First-principles data

SrBeSi$_{5}$ in Cmc2$_{1}$ by r²SCAN → bulk modulus 80 GPa
CdGa$_{6}$GeAs$_{8}$ in F$\bar{4}$3m, (100) facet by r²SCAN → surface energy 0.8 J/m²
LaY2H6 in P4/mmm by the RPA on formation and cohesion (on r2SCAN's orbitals) → formation energy by the RPA -0.72 eV per atom
SrGa$_{2}$Sn$_{3}$ in Pmn2$_{1}$ by r²SCAN → calculated band gap 0.0 eV
Y$_{3}$BO$_{3}$N$_{2}$ in P$\bar{6}$m2, (21$\bar{3}$0) facet by r²SCAN (remark: may be polar) → surface energy 1.1 J/m²
Rb3AsTeSeS2 in P21/c, start: r²SCAN by derived from DFT (r2SCAN) → band gap of the r2SCAN run from which G0W0 starts 1.89 eV
CoTi$_{2}$N$_{2}$ in P4/nmm by r²SCAN → largest atomic moment 1.82 μB, magnetisation 0.00 T, size of the spin polarisation at Fermi level 0.00 %, lead of parallel spins over the best other order -18 meV per magnetic atom
CoGaSb₂ in Pm by r2SCAN+rVV10 → net magnetic moment 0.1 μB per atom
Ti3BO in Cmcm, (023) surface by r²SCAN → surface energy 2.2 J/m²
Zn$_{2}$(CO$_{3}$)S in Pccn by r2SCAN+rVV10 → net magnetic moment 0.0 μB per atom
SiO2 in I-42d by r²SCAN → shear modulus 32 GPa, Young's modulus 68 GPa [measured: SiO2 (amorphous): Young's modulus 70 GPa (bulk); SiO2 (amorphous, fused quartz): shear modulus 31 GPa (293 K)]
Na3RuO4 in P2/c by r²SCAN → density 4.20 g/cm³, cohesive energy 4.21 eV/atom
CaPt2O5 in P-1, no spin by r²SCAN → formation energy -1.4 eV per atom
ScMnSi in P4/nmm by r²SCAN → formation energy -0.6 eV per atom
Cu$_{2}$MgO$_{4}$ in Fd$\bar{3}$m by r²SCAN → largest atomic moment 1.04 μB, magnetisation 0.65 T, lead of parallel spins over the best other order 9 meV per magnetic atom
HfWO$_{4}$ in P$\bar{4}$2$_{1}$m by r²SCAN → formation energy -2.9 eV per atom
CuNiO$_{3}$ in R$\bar{3}$, double counting: following, bands: r2scan, kelvin: 600 by r2SCAN+DMFT at 600 K with no U on the anions, paramagnetic (remark: with its metals' d counts shifted unequally) → mass enhancement by DMFT 1.08, electronic heat capacity coefficient γ by DMFT, per formula unit 8.5 mJ/(mol K²)
Cu$_{2}$GeSb$_{2}$S$_{6}$ in P$\bar{4}$2c, (100) facet by r2SCAN+rVV10 → surface energy 0.4 J/m²
FeNb$_{15}$O$_{11}$ in P4/mmm by r²SCAN → volume 13 Å³ per atom
Mg$_{3}$W$_{5}$Ag$_{2}$ in Pmma by r²SCAN → density 11.87 g/cm³, energy above competing phases 50 meV/atom, cohesive energy 5.11 eV/atom, states at Fermi level 0.34 per eV per atom
GaTiAsO$_{6}$ in P2$_{1}$/c by r2SCAN+rVV10 → energy above competing phases 6 meV/atom
Pd$_{2}$SnS$_{12}$ in P$\bar{1}$ by r2SCAN+rVV10 → bulk modulus 23 GPa
Zn$_{3}$Sn$_{3}$P$_{4}$ in I$\bar{4}$m2 by r2SCAN+rVV10 → volume 23 Å³ per atom
Y2W2O7 in C2/m by r2SCAN+U → formation energy -2.9 eV per atom
Pd2SeS in C2/c by r2SCAN+rVV10 → net magnetic moment 0.0 μB per atom
ScSbN in I4/mmm by r2SCAN+rVV10 → volume 19 Å³ per atom
chalcopyrite copper aluminum sulfide in I$\bar{4}$2d by r2SCAN, at 300 K with vibrations → volume at 300 K with vibrations by r2SCAN 18.55 Å³ per atom [measured: volume 18.38 Å³/atom (diffraction)]
InGeSb in Pbcn by r2SCAN+rVV10 → formation energy -0.1 eV per atom
thallium indium diselenide in I4/mcm, (110) facet by r2SCAN+rVV10 → surface energy 0.3 J/m²
Ga$_{5}$C$_{4}$ in P2$_{1}$ by r²SCAN → density 4.79 g/cm³, energy above competing phases 43 meV/atom, cohesive energy 4.92 eV/atom, states at Fermi level 0.14 per eV per atom
cotunnite-type zirconium oxide in Pnma by r²SCAN → net magnetic moment 0.0 μB per atom
La$_{2}$(Te$_{2}$O$_{5}$)(SO$_{3}$)(SO$_{4}$) in P1 by r2SCAN+rVV10 → formation energy -2.1 eV per atom